CoPtNi₂ [P4mm], (110) face, 7.4 Å thick by HSEsol -> calculated band gap 0.00 eV
scheelite-type zirconium(IV) silicate, Ir_Si, 25% Ir substitution by r²SCAN -> lattice constant c 10.48 Å, mean distance from the doped site to its 4 nearest neighbours 1.948 Å, change in volume per atom 3.596 %
NbCo₅ [F-43m] by r²SCAN -> lattice constant a 6.601 Å
Mg₃Cd₄S₆Se [Cm], Cd_Mg⁰ (site 2 of 3), 28-site supercell by r²SCAN -> mean outward shift of the defect site's first shell of neighbours 0.082 Å, largest shift of a host atom 0.091 Å
AgSn4Sb5 [I4/mmm], neutral Ag-on-Sn antisite (site 1 of 2), 50-atom cell by r2SCAN-L -> density of states within about 0.4 eV of the Fermi level 0.494 states/eV per atom
Si2C [I41/amd], (110) surface, 5.7 Å film by HSE06 -> work function 5.14 eV
La₂IrPd₃Ga₄ [P-4m2], Pd_La⁰, 30-site supercell by r2SCAN-L -> density of states within about 0.4 eV of the Fermi level 0.570 states/eV per atom
Na₁₆Ba₆N [Im-3m], Hᵢ⁰, relative to the pure elements, supercell of 46 atoms by vdW-DF-cx (remark: doubtful: it includes the strain energy of another functional's geometry) -> formation energy -0.91 eV
Ta₂Nb [I4/mmm], (100) face, 6.6 Å thick by HSE06 -> density of states within about 0.2 eV of the Fermi level 0.891 states/eV per atom
MoCo₅ [P-62m], (10-10) face, 3.8 Å thick by PBEsol -> surface energy 3.26 J/m2
InAl₂P₂As [I-4m2] by HSE06 -> calculated smallest direct gap 2.483 eV
Y4RhAl [F-43m], Ag substituting for Rh, 1 in 4 by r²SCAN -> density of states within about 0.4 eV of the Fermi level 0.847 states/eV per atom
Ni₂CuAl [R-3m] by PBEsol -> density of states within about 0.4 eV of the Fermi level 1.040 states/eV per atom, largest spin moment on one atom 0.290 μB
La2CoAl8 [P4/mmm], neutral Al-on-La antisite, 33-atom cell, from the pure elements by vdW-DF-cx (remark: doubtful: it includes the strain energy of another functional's geometry) -> formation energy 2.54 eV
Li₄BaBi₂ [R-3m], (10-10) face, 7.0 Å thick by vdW-DF3-opt1 (remark: doubtful: the cells may differ in a second way, such as a distortion that only some of them made, so their differences needn't come from the stated change) -> work function 3.15 eV
NbMoS₃Se [Pm], 2D sheet, 2 monolayers by LDA -> density of states within about 0.2 eV of the Fermi level 0.594 states/eV per atom
Pb₂SeTe [Pm], Br_Te (site 2 of 3), substitution level 1/6 by LDA -> calculated widest gap near the Fermi level 0.294 eV, calculated gap between filled and empty levels 0.000 eV [measured: undoped PbSe0.5Te0.5 (alloy, Fm-3m): band gap 0.3 eV (300 K, optical gap)]
InGa₂P₃ [P-4m2], Hᵢ⁰, 24-site supercell by TASK -> calculated gap between filled and empty levels 0.000 eV
Y₂Sc₂BiTe₃ [Cmmm] by r²SCAN -> density 6.350 g/cm³, mean distance to the nearest neighbour 3.029 Å, lattice constant a 8.591 Å, lattice constant b 12.20 Å, lattice constant c 4.291 Å, mean distance from Sc to its 6 nearest neighbours 3.040 Å
Na₄BaAs₂ [R-3m], (11-20) face, 12.5 Å thick by PBEsol -> electron affinity 2.92 eV
V₃Mo₅N₈ [P-6m2] by PET-OMat-S (machine-learned potential) -> bulk modulus 343 GPa
SnBiSbTe₄ [P2/m] by HSE06 -> calculated smallest direct gap 0.657 eV, hole mass (harmonic mean over directions) 0.147 m_e
Mn₃Ge [Pm-3m], Au_Ge, substitution level 1/8 by HSE06 (remark: doubtful: it includes the strain energy of another functional's geometry) -> substitution energy 0.70 eV
WMoS₂Se₂, 2D sheet by PBEsol (remark: doubtful) -> electron affinity 4.25 eV
CePd₂Al₃In₅ [Cm] by HSE12s -> calculated band gap 0.00 eV
Pd₁₂AuIn₃ [P4/mmm], v_In⁰ (site 1 of 2), relative to the pure elements, supercell of 32 atoms by PBEsol -> formation energy 3.57 eV
Mg₂RuCoSb₂ [C2/c], Mg_Co⁰, relative to the pure elements, supercell of 24 atoms by SOGGA (remark: doubtful: it includes the strain energy of another functional's geometry) -> formation energy 0.55 eV
BaPd₂Sb₂ [P4/nmm], Bi_Sb (4-fold site), substitution level 1/12 by optB88-vdW (remark: doubtful: it includes the strain energy of another functional's geometry) -> substitution energy 0.27 eV
HfPtSe2Te2 [Cm], sheet, 3 layers by rVV10 -> cleavage energy 0.46 J/m2
VPt₂Se₄Te₂ [C2/m], Va_Te⁰, relative to the pure elements, supercell of 27 atoms by optB88-vdW (remark: doubtful: it includes the strain energy of another functional's geometry) -> formation energy 1.67 eV
stannite-type Cu₂CdSnTe₄, S_Te, 25% S substitution by r²SCAN -> lattice constant a 6.088 Å, lattice constant c 12.00 Å, mean distance from the doped site to its 4 nearest neighbours 2.419 Å, change in volume per atom -8.155 %
BaZrO3 [Imma], Pb substituting for Ba, 1 in 8 by r²SCAN (remark: doubtful: it includes the strain energy of another functional's geometry) -> substitution energy 4.58 eV